compound  space group  case  theory  theoretical smallest direct gap [eV]  observed
HfSiC2  #160  -0.5% biaxial strain in the (0001) plane  HSE06@PBE  2.087  -
wurtzite zinc sulfide  -  at 4 GPa  DFT-HSE06  3.777  ZnS (2H, P63mc) at ambient pressure: band gap 3.91 eV (2 K, gap at Gamma)
LuTlSe2  #166  on the lattice of ScTlSe2  DFT-PBEsol  1.744  -
RbYS2  R-3m  -  GW (G₀W₀@PBEsol)  4.369  -
delafossite silver indium oxide  -  +3% biaxial strain in the (0001) plane  DFT-PBE  0.875  unstrained AgInO2 (3-layer polytype, R-3m): smallest direct gap 3.0 eV (powder, diffuse reflectance)
β-cristobalite silica  #122  -  DFT-PBEsol  5.837  SiO2 (P42/mnm): optical gap 8.75 eV (single crystal, 290 K, optical absorption threshold)
ordered AlP0.5As0.5  #156  -  DFT-PBE  1.946  -
NaCl-type barium telluride  -  at 2 GPa  HSE06@PBE  2.433  -
3C-silicon carbide  #216  -  HSE06@PBE  5.768  smallest direct gap 6.0 eV (3C, 298 K)
Sr2ZnN2  #139  +0.75% biaxial strain in the (001) plane  DFT-PBEsol  0.791  -
GaBAs2  #160  +2.4% biaxial strain in the (0001) plane, other dimensions held  DFT-r2SCAN  0.391  -
Cu2O  Pn-3m  -1% biaxial strain in the (001) plane  PBE0  2.701  unstrained Cu2O (cuprite, Pn-3m): band gap 2.17 eV
CdZn2SeTe2  #119  -  DFT-PBE  0.711  -
zinc-blende AlP  F-43m  +1.6% biaxial strain in the (110) plane, other dimensions held  HSE06@PBE  3.761  unstrained AlP (F-43m): smallest direct gap 3.62 eV
rock-salt BaSe  Fm-3m  -2% uniaxial strain along [111]  LDA+SOC  1.696  unstrained BaSe (NaCl structure, Fm-3m): smallest direct gap 3.66 eV (2 K, at X)
ScInAlN3  #156  +1% uniaxial strain along [0001]  WC  2.131  -
defect chalcopyrite HgAl2Se4  I-4  -  HSE06@PBE  2.398  -
pyrite-type ruthenium disulfide  #205  -  GW (G₀W₀@PBE)  0.770  smallest direct gap 1.85 eV
antifluorite Li2S  Fm-3m  -  GW (G₀W₀@PBE)  6.072  -
indium phosphide  -  -  DFT (LDA)  0.511  band gap 1.35 eV (cubic (-43m))
magnesium germanium nitride  #122  -  r2SCANh  3.849  MgGeN2 (Pna21): band gap 4.28 eV (film, optical transmittance)
rocksalt rubidium bromide  -  -  PBE+SOC  4.220  band gap 7.4 eV (rocksalt)
CdZnSe2  P3m1  on the lattice of MgZnSe2  SCAN  1.310  unstrained CdZnSe2 (alloy, F-43m): band gap 2.1 eV (experimental value quoted from Adachi's 2009 compilation)
HgZn2Se2Te  #156  -  PBE0  1.626  -
cesium bismuthide  #225  -  GW (G₀W₀@LDA)  1.350  -
B1 strontium selenide  -  -  GW (G₀W₀@PBE)  4.116  smallest direct gap 4.47 eV (single crystal, optical spectra)
Rb3TaO8  #121  -  DFT-r2SCAN  3.970  -
rocksalt sodium bromide  #225  -  GW (G₀W₀@PBE)  6.760  band gap 7.5 eV (NaCl structure)
cubic lead fluoride  -  at 20 GPa  GW (G₀W₀@PBEsol)  6.535  PbF2 (CaF2 type, Fm-3m) at ambient pressure: band gap 5.0 eV (approximate)
Nowotny–Juza lithium zinc phosphide  -  -  rev-vdW-DF2  1.393  -
Ga2AlP3  #156  on the lattice of Ga2AlAs3  LDA (VWN)  0.967  -
sodium indate  #166  +1% uniaxial strain along [0001]  PBE0@PBE  4.238  unstrained NaInO2 (R-3m): band gap 3.85 eV (powder, diffuse reflectance)